First-principles data

formula  space group  theory  incompressibility [GPa]  experimental value
Ti2Ir2SnS  I-42d  r2SCAN meta-GGA  163  -
Nb2CoAl3  P63/mmc  r2SCAN meta-GGA  163  -
rhombohedral Sc₂ZrWRu₄  R3̄m  r2SCAN meta-GGA  204  -
monoclinic NaMoO₃F  P2₁/m  r2SCAN meta-GGA  51  -
SrFeO4  I41/a  r2SCAN meta-GGA  77  -
rhombohedral InNb₂S₄  R3̄m  r2SCAN+rVV10  56  -
orthorhombic SrB₅C₂N₂H₃  Cmc2₁  r2SCAN meta-GGA  109  -
triclinic Cs₉K₃Mn₂W₄O₂₄  P1  r2SCAN+U  23  -
Ni3Ta7O20  Cmmm  r2SCAN meta-GGA  217  -
Rh2O3(II)-type indium(III) oxide  -  r2SCAN+rVV10  188  In2O3 (Ia-3): bulk modulus = 184 GPa (powder, synchrotron XRD in diamond anvil cell at room temperature)
tetragonal ScGa₆  P4/nbm  r2SCAN meta-GGA  77  -
monoclinic Li₃SrCaPN₄  P2₁  r2SCAN meta-GGA  75  -
triclinic Ba₄Ti₁₁O₂₆  P1  r2SCAN+rVV10  133  -
Bi14SnTcAs8S12  Pm  r2SCAN meta-GGA  28  -
monoclinic WO₂ (tungsten dioxide)  P2₁  r2SCAN+U  250  -
monoclinic Zr₅Pd₅Cu₂Au₈  P2/c  r2SCAN meta-GGA  162  -
Ti4VN5  C2/m  DFT (PBEsol)  305  -
orthorhombic LaAlS₃  Pna2₁  r2SCAN+rVV10  61  -
trigonal CsBa₆TiRu₄O₁₈  P3̄m1  DFT (PBEsol)  71  -
K4Ta2Se9  P1  r2SCAN meta-GGA  13  -
hexagonal LiBC (lithium borocarbide)  P6̄m2  r2SCAN+rVV10  160  -
orthorhombic Mn₂TiO₅  Cmcm  r2SCAN+U  144  -
tetragonal LiBaGa₂AlN₄  I4/m  r2SCAN+rVV10  129  -
trigonal Ca₈MgCd₃As₄Te₆  P3̄m1  r2SCAN+rVV10  48  -